Computed values

rhombohedral MgSiO3 in R3c, no. 161, (11-20) surface, slab thickness = 9.8 Å by DFT-PBEsol → calculated band gap 3.30 eV [experiment: bulk MgSiO3 (enstatite, Pbca): band gap = 8.8 eV (300 K, normal-incidence specular reflectance)]
rock-salt CsCl, (001) surface, slab thickness = 10.3 Å by HSE06@PBE → calculated band gap 5.92 eV [experiment: bulk CsCl (Pm-3m): band gap = 8.3 eV]
monoclinic SnGeS2 in P2_1/m, no. 11, two-dimensional (2D) nanosheet, layer count 1 by HSE06@PBE → calculated band gap 1.46 eV
Ag, (0001) film, about 10 Å thick, with Au for the outermost Ag by DFT-PBEsol → calculated band gap 0.00 eV
IrTe2, (100)-oriented film, thickness ≈ 10 Å, S substituted for the outermost Te by DFT-PBEsol → calculated band gap 0.00 eV
orthorhombic Hg2MgSTe2 in Imm2, no. 44, (100) surface, slab thickness = 8.9 Å by DFT-PBE → calculated band gap 0.70 eV
HfZr2CN2 in Immm, (010) surface, 6.9 Å film by WC → calculated band gap 0.00 eV
tetragonal TaP in I4_1md, no. 109 by DFT-PBEsol → calculated band gap 0.00 eV [experiment: band gap = 0 eV (metallic, no gap)]